Calculated properties

Pb2TiNbO6 (space group P4/mmm)
functional: MACE-MPA-0 (machine-learned potential)
remark: without LO-TO splitting
highest optical phonon frequency at Γ: 455 1/cm

Ag₂CeGa₂ (space group No. 139)
functional: PET-OMat-S (machine-learned potential)
remark: without LO-TO splitting
highest optical phonon frequency at Γ: 219 1/cm

CuGaSiO4 (space group Cc)
functional: SevenNet-l3i5 (machine-learned potential)
remark: doubtful: it relaxed to a cell whose proportions differ from the given one's by over 8%; without LO-TO splitting
highest optical phonon frequency at Γ: 978 1/cm

MoSe₂, sheet, ΔL/L0 = +2.4% along the in-plane direction orthogonal to a shortest lattice vector, other dimensions clamped
functional: Stillinger-Weber (force field)
remark: without LO-TO splitting
highest optical phonon frequency at Γ: 404 1/cm

SSeW (space group No. 187)
functional: PET-MAD-S 1.6+D3(BJ) (machine-learned potential)
remark: without LO-TO splitting
highest optical phonon frequency at Γ: 426 1/cm
lab value: SSeW (P3m1): highest zone-centre phonon 422 cm⁻¹ (film, 1 layer, 10 K, Raman)

Al₂Ga₂N₃Sb (space group No. 6)
functional: PET-MAD-S 1.6 (machine-learned potential)
remark: without LO-TO splitting
highest optical phonon frequency at Γ: 800 1/cm

Cu6AlSi (space group Pmm2)
functional: SevenNet-l3i5 (machine-learned potential)
remark: without LO-TO splitting
highest optical phonon frequency at Γ: 307 1/cm

MoN₃V₂ (space group No. 71)
functional: PET-OMat-S (machine-learned potential)
remark: without LO-TO splitting
highest optical phonon frequency at Γ: 560 1/cm

CdCuO₄Sn₂ (space group No. 44)
functional: MACE-MPA-0 (machine-learned potential)
remark: doubtful: it relaxed to a cell whose proportions differ from the given one's by over 8%; without LO-TO splitting
highest optical phonon frequency at Γ: 469 1/cm

monoclinic HNaO (space group No. 11), +3% [010] uniaxial strain
functional: PBEsol
remark: without LO-TO splitting
highest optical phonon frequency at Γ: 3760 1/cm

O₇Sc₂SiZr (space group No. 8)
functional: SevenNet-l3i5 (machine-learned potential)
remark: without LO-TO splitting
highest optical phonon frequency at Γ: 990 1/cm

AsCl₂CsSr₂ (space group No. 187), +2.25% shear, axes [0001] and [11̄00]
functional: PBEsol
remark: without LO-TO splitting
highest optical phonon frequency at Γ: 184 1/cm

BaSe₃ (space group No. 113)
functional: WC
remark: without LO-TO splitting
highest optical phonon frequency at Γ: 241 1/cm

hcp Al (space group P63/mmc)
functional: MACE-MPA-0 (machine-learned potential)
remark: without LO-TO splitting
highest optical phonon frequency at Γ: 234 1/cm

B1 PbTe
functional: PBE
remark: without LO-TO splitting
highest optical phonon frequency at Γ: 36 1/cm
lab value: highest zone-centre phonon 25.81 cm⁻¹ (rocksalt, single crystal, 100 K, inelastic neutron scattering)

ordered Ge₀.₅Si₀.₅O₂ (space group No. 65), +2.4% equibiaxial strain in (001), other strain components zero
functional: PBEsol
remark: without LO-TO splitting
highest optical phonon frequency at Γ: 814 1/cm

wurtzite GaP (space group No. 186)
functional: PBE
remark: without LO-TO splitting
highest optical phonon frequency at Γ: 354 1/cm
lab value: GaP (zinc blende, F-43m): highest zone-centre phonon 367 cm⁻¹ (Raman spectroscopy)

ordered W₀.₅Mo₀.₅ (space group No. 65), (010)-plane biaxial strain: -0.75%
functional: PBE
remark: without LO-TO splitting
highest optical phonon frequency at Γ: 248 1/cm

ordered Hf₀.₅Ti₀.₅O₂ (space group No. 119), under 20 GPa pressure
functional: PBE+U
remark: without LO-TO splitting
highest optical phonon frequency at Γ: 750 1/cm

hcp Au (space group No. 194), +3.6% shear, axes [11̄00] and [0001]
functional: EAM (force field)
remark: without LO-TO splitting
highest optical phonon frequency at Γ: 114 1/cm

ordered ZnSe₀.₅Te₀.₅ (space group No. 156)
functional: PBE+D3(BJ)
remark: without LO-TO splitting
highest optical phonon frequency at Γ: 215 1/cm

t-HfO₂, -1.5% equibiaxial strain in (001), other strain components zero
functional: PBEsol
remark: without LO-TO splitting
highest optical phonon frequency at Γ: 706 1/cm
lab value: unstrained HfO2 (monoclinic, P21/c): highest zone-centre phonon 774 cm⁻¹ (highest Raman-active mode, Raman spectroscopy)

ordered In₀.₅Ga₀.₅As (space group No. 166), at the lattice parameters of InGaTe₂
functional: CHGNet 0.3.0 (machine-learned potential)
remark: without LO-TO splitting
highest optical phonon frequency at Γ: 128 1/cm

Al₃In₄P₇ (space group No. 160)
functional: GFN1-xTB (tight binding)
remark: without LO-TO splitting
highest optical phonon frequency at Γ: 390 1/cm

B2 CoFe (space group No. 221), +2% equibiaxial strain in (001), other strain components zero
functional: MEAM (force field)
remark: without LO-TO splitting
highest optical phonon frequency at Γ: 266 1/cm

As₂TaW (space group No. 25), (100)-plane biaxial strain: -2.4%
functional: PET-OMat-S (machine-learned potential)
remark: without LO-TO splitting
highest optical phonon frequency at Γ: 275 1/cm

SbSe3 (space group P4/mmm), +5.4% shear strain between [001] and [100]
functional: r2SCAN
remark: without LO-TO splitting
highest optical phonon frequency at Γ: 118 1/cm

hcp Ti, +0.5% [11̄00] uniaxial strain
functional: PBE
remark: without LO-TO splitting
highest optical phonon frequency at Γ: 179 1/cm

vacancy-ordered layered perovskite Bi₂Br₉Cs₃, +4.5% [11̄00] uniaxial strain
functional: PBEsol
remark: without LO-TO splitting
highest optical phonon frequency at Γ: 186 1/cm
lab value: unstrained Bi2Br9Cs3 (trigonal (I), P-3m1): highest zone-centre phonon 192 cm⁻¹ (powder, 300 K, Raman)

Ag3Bi (space group Pm-3m)
functional: LAK
remark: doubtful: differences from other cells or methods may come from unequal k-meshes, smearings or other settings; without LO-TO splitting
highest optical phonon frequency at Γ: 106 1/cm

cubic perovskite CdCsF₃ (space group No. 221), (111)-plane biaxial strain: +2%
functional: PBE
remark: without LO-TO splitting
highest optical phonon frequency at Γ: 317 1/cm

MoNi₃Ru₃Ti (space group No. 99)
functional: MACE-MPA-0 (machine-learned potential)
remark: without LO-TO splitting
highest optical phonon frequency at Γ: 201 1/cm